{"formula": "K2AgVS4", "sg": "Fddd", "xc": "PBEsol", "calculated E_g (direct) [eV]": 1.382}
{"formula": "SeTe2", "sg": "P6_3mc", "case": "nanosheet, 1 layer thick", "xc": "LDA", "calculated E_g (direct) [eV]": 1.069}
{"formula": "Br4Cs2I2Sn(100) surface", "sg": "I4/mmm", "case": "15.9 Å thick film", "xc": "PBEsol", "calculated E_g (direct) [eV]": 0.861, "expt.": "Br4Cs2I2Sn (alloy, Fm-3m): band gap = 1.63 eV (film, from diffuse reflectance spectra)"}
{"formula": "Cl4K2O2Os(101) surface", "sg": "I4/mmm", "case": "21.7 Å thick film", "xc": "HSE06", "calculated E_g (direct) [eV]": 3.346}